- BZrN2Cl (I-4m2, No. 119): PBEsol (remark: without LO-TO splitting) highest optical phonon frequency at Γ 1638 cm^-1
- rhombohedral lithium niobate (R3c, No. 161), -1% uniaxial strain along [1-100]: r2SCAN (remark: without LO-TO splitting) highest optical phonon frequency at Γ 891 cm^-1 [expt.: unstrained LiNbO3 (R-3): highest zone-centre phonon 738 cm⁻¹ (powder, Raman scattering)]
- Na3TaSe4 (sodium tantalum selenide) (I-43m, No. 217): PET-OMat-S (machine-learned potential) (remark: without LO-TO splitting) highest optical phonon frequency at Γ 255 cm^-1
- VIr2NbO8 (vanadium iridium niobium oxide) (Imm2, No. 44): MACE-MPA-0 (machine-learned potential) (remark: doubtful: it relaxed to a cell whose proportions differ from the given one's by over 8%; without LO-TO splitting) highest optical phonon frequency at Γ 702 cm^-1
- Cu2AlSe2 (copper aluminum selenide) (I4/mmm, No. 139), on the lattice of Cu2TlSe2: PBEsol (remark: without LO-TO splitting) highest optical phonon frequency at Γ 187 cm^-1
- CuZnO2 (copper zinc oxide) (P-6m2, No. 187): PBE (remark: without LO-TO splitting) highest optical phonon frequency at Γ 419 cm^-1
- La3Ti2ScO9 (lanthanum titanium scandium oxide) (P4/mmm, No. 123): MACE-MPA-0 (machine-learned potential) (remark: without LO-TO splitting) highest optical phonon frequency at Γ 675 cm^-1
- Al3GaCdZnO8 (R3m, No. 160), +0.75% biaxial strain in the (0001) plane: MACE-MPA-0 (machine-learned potential) (remark: without LO-TO splitting) highest optical phonon frequency at Γ 750 cm^-1
- MoZrTiN3 (molybdenum zirconium titanium nitride) (P3m1, No. 156): SevenNet-0 (machine-learned potential) (remark: without LO-TO splitting) highest optical phonon frequency at Γ 512 cm^-1
- wurtzite ZnO (P63mc), -2.4% biaxial strain in the (0001) plane: SevenNet-l3i5+D3(BJ) (machine-learned potential) (remark: without LO-TO splitting) highest optical phonon frequency at Γ 552 cm^-1 [expt.: ZnO (P63mc): highest zone-centre phonon 552 cm⁻¹ (the silent B1 mode, at 10 K, by inelastic neutron scattering, on a single crystal)]
- Cu2GaAlO4 (copper gallium aluminum oxide) (P-3m1, No. 164): SevenNet-0 (machine-learned potential) (remark: without LO-TO splitting) highest optical phonon frequency at Γ 751 cm^-1
- zirconium nitride (P6_3/mmc, No. 194), +1.5% biaxial strain in the (0001) plane: PBEsol (remark: without LO-TO splitting) highest optical phonon frequency at Γ 636 cm^-1
- cubic SrTiO3 (Pm-3m), -1.5% uniaxial strain along [001]: rigid-ion Morse (force field) (remark: without LO-TO splitting) highest optical phonon frequency at Γ 711 cm^-1 [expt.: unstrained SrTiO3 (cubic perovskite, Pm-3m): highest zone-centre phonon 546 cm⁻¹ (earlier experimental reports)]
- NbTaCN (P3m1, No. 156): PET-OMat-S (machine-learned potential) (remark: without LO-TO splitting) highest optical phonon frequency at Γ 707 cm^-1
- germanium selenide, atomically thin sheet: rSCAN (remark: without LO-TO splitting) highest optical phonon frequency at Γ 286 cm^-1
- t-zirconia, +3% biaxial strain in the (001) plane, other dimensions held: PBE (remark: without LO-TO splitting) highest optical phonon frequency at Γ 585 cm^-1 [expt.: unstrained ZrO2 (tetragonal, P42/nmc): highest zone-centre phonon 648 cm⁻¹ (powder, Raman spectroscopy)]